DFT results

* CuPt-ordered InAlP2 (R3m): r2SCAN meta-GGA calculated band gap 1.68 eV; vs measured: Al0.5In0.5P (alloy, F-43m): smallest direct gap = 2.69 eV (film, 5 K)
* Y2Ir3Cu (R-3m): DFT (PBEsol) bulk modulus 188 GPa
* Ga2AsSb (P3m1): MACE-MPA-0 (machine-learned potential) (remark: without LO-TO splitting) highest zone-center phonon 233 cm⁻¹
* SrCa3O4 (Pm-3m), +3% equibiaxial strain in (001), other strain components zero: r²SCAN+D3(BJ)-ATM calculated band gap 3.77 eV
* Sr2GeSe3 (P-3m1): PET-OMat-S (machine-learned potential) elastic constant C44 37.44 GPa, Poisson's ratio (Hill average) 0.242, longitudinal speed of sound in a polycrystal 4.176 km/s, transverse speed of sound in a polycrystal 2.435 km/s, elastic Debye temperature 262.9 K
* In3AlSb2As2 (C2): SevenNet-0 (machine-learned potential) volume 31.2 Å³ per atom
* CsRb2Au3P2 (R-3m): DD-r²SCANH calculated band gap 2.16 eV
* ZnTeO4 (P2/c), P = 4 GPa: PET-OMat-S+D3(BJ) (machine-learned potential) (remark: without LO-TO splitting) highest zone-center phonon 771 cm⁻¹
* Mg2Cd3S2Te3 (Imm2): PET-MAD-S 1.6+D3(BJ) (machine-learned potential) bulk modulus 46 GPa
* VMoGe4 (Cmmm): DFT-LDA density of states within about 0.2 eV of the Fermi level 0.407 states/eV per atom
* Al2Zr2O7 (Fd-3m): HSE06 hybrid DFT formation energy -2.60 eV per atom
* NiCuC4N4 (Cmcm): r²SCAN+rVV10 formation energy 0.35 eV per atom
* RuSn2 (I4/mcm): DFT (PBEsol) resistivity from phonons at 300 K (in the basal plane) 22.53 μΩ cm, resistivity from phonons at 300 K (along c) 48.31 μΩ cm, electron-phonon coupling constant λ 0.901, electrons' mean free path at 300 K 4.611 nm
* W6AlGe (Pm-3): r2SCAN meta-GGA (remark: without LO-TO splitting) highest zone-center phonon 353 cm⁻¹
* In4Ga2P3As3 (Pmm2): r2SCAN meta-GGA density 5.045 g/cm³, mean distance to the nearest neighbour 2.511 Å, lattice constant a 4.132 Å, lattice constant b 4.133 Å, lattice constant c 17.66 Å, mean distance from the As site to its 4 nearest neighbours 2.568 Å
* WPtHg (P4/nmm): MACE-MPA-0 (machine-learned potential) volume 17.9 Å³ per atom
* Fe4HfSi3 (P4/mmm): optB88-vdW (remark: without LO-TO splitting) highest zone-center phonon 416 cm⁻¹
* KAgGa2S4 (I-42m): DFT-LDA volume 22.6 Å³ per atom
* In3Ga3Al2N8 (R3m): r2SCAN meta-GGA lowest optical phonon at the zone centre (negative if imaginary) 45.23 cm⁻¹, mean lattice thermal conductivity at 300 K 53.01 W/(m K), lattice thermal conductivity across the c axis at 300 K 66.57 W/(m K), lattice thermal conductivity along the c axis at 300 K 25.90 W/(m K), mean lattice thermal conductivity at 300 K with a single isotope of each element 55.21 W/(m K)
* GaBP2 (P-4m2), P = 4 GPa: HSE06 hybrid DFT calculated band gap 1.02 eV
* Cs2MgC2O6 (R-3m): DFT (PBEsol) (remark: doubtful: it relaxed to a cell whose proportions differ from the given one's by over 8%) elastic constant C13 17.06 GPa, elastic constant C33 11.51 GPa, elastic constant C44 13.52 GPa, Poisson's ratio (Hill average) 0.243, longitudinal speed of sound in a polycrystal 3.462 km/s, transverse speed of sound in a polycrystal 2.017 km/s
* BeAlSiPN2 (Cc): r2SCAN meta-GGA formation energy -0.91 eV per atom
* Pd2Ge (I4/mmm): vdW-DF-cx volume 16.6 Å³ per atom
* InAlGa2TeSe3 (Cm), ε_biax = +0.8% in the (100) plane: HSE06+D3(BJ) volume 26.4 Å³ per atom
* PbGa2S2Se2 (Cccm): r2SCAN meta-GGA volume 25.2 Å³ per atom
* Y2PtCu (P4/mmm): DFT (PBEsol) elastic constant C13 78.38 GPa, elastic constant C33 147.5 GPa, elastic constant C44 42.93 GPa, Drude plasma energy (mean over directions) 5.697 eV, Drude plasma energy (in the basal plane) 5.521 eV, Drude plasma energy (along c) 6.033 eV
* Sb2GaN2As (P3m1): DFT (PBEsol) bulk modulus 80 GPa
* TaS (tantalum monosulfide) (I41md): r2SCAN meta-GGA density of states within about 0.2 eV of the Fermi level 0.463 states/eV per atom, mean Fermi velocity 5.396 10⁵ m/s, Drude plasma energy (mean over directions) 5.287 eV, Drude plasma energy (in the basal plane) 5.835 eV, Drude plasma energy (along c) 3.969 eV, resistivity times mean free path, ρλ (mean over directions) 10.93 10⁻¹⁶ Ω m²
* Ba5In (P4/mmm): MACE-MPA-0 (machine-learned potential) volume 54.8 Å³ per atom
* HfAl7 (Fm-3m): OFR2 density of states within about 0.2 eV of the Fermi level 0.534 states/eV per atom
* TiAg2In (P2/m), at the lattice parameters of ZrAg2In: BEEF-vdW density of states within about 0.2 eV of the Fermi level 0.781 states/eV per atom, mean Fermi velocity 3.277 10⁵ m/s
* Sc2TiS4 (Cmmm): r2SCAN meta-GGA (remark: doubtful: a missing or small moment may come from starting with too little spin, or none) electron-phonon coupling constant λ 0.464, electrons' mean free path at 300 K 3.264 nm